Experimentally, undoped LiNbO3 (R3c) has an optical gap of 3.72 eV (single crystal, nominally pure, congruent composition (Li-deficient), optical transmission edge). With DFT (LDA), we obtain for the V_Nb⁰ defect in ilmenite LiNbO₃ (40-atom host supercell) a computed widest gap near the Fermi level of 2.718 eV and a computed gap between filled and empty levels of 0.000 eV.
With MS2, we obtain for InGa₅N₆ in R3 a computed widest gap near the Fermi level of 1.460 eV and a computed gap between filled and empty levels of 1.460 eV.
Experiment gives BaSnS2 (P21/c) a band gap of 2.4 eV (monoclinic). With PBE+D3(BJ), we obtain for BaSnS₂ in P2₁/c a computed widest gap near the Fermi level of 1.582 eV and a computed gap between filled and empty levels of 1.582 eV.
In the lab, undoped PbTe (Fm-3m) shows a band gap of 0.31 eV (direct). With SCAN, we obtain for the I_Te defect in rock-salt PbTe (sublattice concentration 1/16) a computed widest gap near the Fermi level of 0.813 eV and a computed gap between filled and empty levels of 0.000 eV.
As measured, undoped Si3N4 (amorphous) has a band gap of 5.0 eV (298 K). Calculations on C substituting for N in willemite-II Si3N4 in I-43d (12.5% C) with DFT-HSE06 (remark: doubtful: the cells may be in different spin or electronic states, so their differences needn't come from the stated change) yield a computed widest gap near the Fermi level of 2.742 eV, a net spin moment of the cell of 0.333 μB and a largest spin moment on one atom of 0.137 μB.
Experimentally, ScNiSb (F-43m) has a band gap of 0.38 eV (Arrhenius fit of resistivity). With WC, we obtain for half-Heusler ScNiSb a computed widest gap near the Fermi level of 0.267 eV and a computed gap between filled and empty levels of 0.267 eV.
As measured, undoped MgTe (β, wurtzite, P63mc) has a band gap of 3.49 eV (direct). With DFT-HSE06, we obtain for the V_Te⁰ defect in wurtzite MgTe (36-atom host supercell) a computed widest gap near the Fermi level of 1.990 eV and a computed gap between filled and empty levels of 1.990 eV.
Calculations on the Sᵢ⁰ defect in antifluorite Na₂S in Fm3̄m (48-atom host supercell) with DFT-PBEsol yield a computed widest gap near the Fermi level of 1.898 eV and a computed gap between filled and empty levels of 1.898 eV.
When LiSi2N3 (Cmc21) is measured, the band gap is 6.4 eV (powder). Calculations on LiSi2N3 in Cmc21 with HSE06@PBE yield a computed widest gap near the Fermi level of 6.505 eV and a computed gap between filled and empty levels of 6.505 eV.
With HSE06@PBE, we obtain for ordered Ge₁.₅Si₁.₅N₄ in P31c a computed widest gap near the Fermi level of 5.122 eV and a computed gap between filled and empty levels of 5.122 eV.
Calculations on the V_P⁰ defect (next to 3 Al and 1 In) in InAl₂P₃ in P3m1 (24-atom host supercell) with DFT-HSE06 yield a computed widest gap near the Fermi level of 0.399 eV and a computed gap between filled and empty levels of 0.000 eV.
With PBE0, we obtain for the V_O⁰ defect (next to 2 Zr) in Pb₂ZrTiO₆ in Pmm2 (30-atom host supercell) (remark: doubtful) a computed widest gap near the Fermi level of 2.363 eV.
Calculations on the O_F defect in InHF₂ in P4/mmm (12.5% O-doped) with DFT-PBE yield a computed widest gap near the Fermi level of 0.638 eV and a computed gap between filled and empty levels of 0.089 eV.
Calculations on the V_H⁰ defect in SrHBr in P4/nmm (24-atom host supercell) with DFT-PBEsol yield a computed widest gap near the Fermi level of 2.488 eV and a computed gap between filled and empty levels of 0.742 eV.
Calculations on the V_O⁰ defect (site 7 of 8) in ordered Hf₀.₇₅Zr₀.₂₅O₂ in P1 (24-atom host supercell) with DFT-HSE06 yield a computed widest gap near the Fermi level of 3.325 eV and a computed gap between filled and empty levels of 1.965 eV.
With DFT (LDA), we obtain for I substituting for Se (site 2 of 2) in Pb4SSe3 in Pmm2 (16.7% I) a computed widest gap near the Fermi level of 0.261 eV and a computed gap between filled and empty levels of 0.000 eV.
With DFT-PBE, we obtain for a neutral O vacancy (site 5 of 5) in Y2GeSiO7 in Cm (33-atom cell) a computed widest gap near the Fermi level of 2.678 eV and a computed gap between filled and empty levels of 2.678 eV.
With DFT-HSE06, we obtain for the V_Mg⁰ defect (next to 1 S and 3 Te) in ordered MgS₀.₅Te₀.₅ in P3m1 (36-atom host supercell) (remark: doubtful) a computed widest gap near the Fermi level of 1.605 eV, a net spin moment of the cell of 2 μB and a largest spin moment on one atom of 0.331 μB.
Calculations on the V_O⁰ defect (next to 2 Nb) in Ba₂AlNbO₆ in P4/mmm (30-atom host supercell) with DFT-PBEsol (remark: doubtful: the moment doesn't fit the electron count, so bands are partly filled on this k-mesh) yield a computed widest gap near the Fermi level of 0.686 eV and a computed gap between filled and empty levels of 0.000 eV.
In experiments on Ga0.75Al0.25As (alloy, F-43m), the band gap is 1.81 eV (film, 300 K, direct, reflectivity). With DFT-PBE, we obtain for ordered Ga₀.₇₅Al₀.₂₅As in Pm a computed widest gap near the Fermi level of 0.441 eV and a computed gap between filled and empty levels of 0.441 eV.
In the lab, LiBaF3 (Pm-3m) shows an optical gap of 10.08 eV (single crystal, VUV absorption edge). With HSE06@PBE, we obtain for inverse perovskite LiBaF₃ a computed widest gap near the Fermi level of 8.869 eV and a computed gap between filled and empty levels of 8.869 eV.
Calculations on the Oᵢ⁰ defect in TiSi₃O₈ in P2/m (48-atom host supercell) with HSE06+D3(BJ)-ATM yield a computed widest gap near the Fermi level of 2.857 eV and a computed gap between filled and empty levels of 2.857 eV.
Measurements on AlGaO3 (alloy, R-3c) find a band gap of 6.45 eV (film, XPS energy-loss onset). With PBEsol+D3, we obtain for the Hᵢ⁰ defect in AlGaO₃ in R32 (40-atom host supercell) a computed widest gap near the Fermi level of 3.846 eV and a computed gap between filled and empty levels of 0.000 eV.
With DFT-PBEsol, we obtain for ordered Sn₀.₅Si₀.₅C in P3m1 a computed widest gap near the Fermi level of 1.143 eV and a computed gap between filled and empty levels of 1.143 eV.
In the lab, undoped BN (phase not stated) shows a band gap of 6.0 eV. Calculations on the Al_B defect in wurtzite BN (sublattice concentration 1/24) with HSEsol yield a computed widest gap near the Fermi level of 6.447 eV and a computed gap between filled and empty levels of 6.447 eV.
Calculations on Bi2O2Se in I4/mmm with DFT (LDA) yield a computed widest gap near the Fermi level of 0.421 eV and a computed gap between filled and empty levels of 0.421 eV.
Calculations on ZnSiN2 in P3m1 (under -0.75% of biaxial strain in the (0001) plane (on the ordered crystal's own axes)) with DFT (LDA) yield a computed widest gap near the Fermi level of 1.110 eV and a computed gap between filled and empty levels of 1.110 eV.
With r²SCAN+rVV10, we obtain for the V_Sn⁰ defect (site 4 of 5) in CdSn₅S₆ in Pm (24-atom host supercell) a computed widest gap near the Fermi level of 0.469 eV and a computed gap between filled and empty levels of 0.000 eV.
Experiment gives undoped AlN (wurtzite, P63mc) a band gap of 6.1 eV (0 K). Calculations on the As_N defect in wurtzite AlN in P6₃mc (sublattice concentration 1/18) with TPSS yield a computed widest gap near the Fermi level of 2.757 eV and a computed gap between filled and empty levels of 2.757 eV.
Calculations on Mo₄S₃Se₄Te in Pm with r²SCAN+D3(BJ)-ATM yield a computed widest gap near the Fermi level of 0.775 eV and a computed gap between filled and empty levels of 0.775 eV.
With TPSS, we obtain for ZrTi3O8 in P1 a computed widest gap near the Fermi level of 2.688 eV and a computed gap between filled and empty levels of 2.688 eV.
Calculations on Mg2TiGeO6 in R3 with HSE03 yield a computed widest gap near the Fermi level of 4.768 eV and a computed gap between filled and empty levels of 4.768 eV.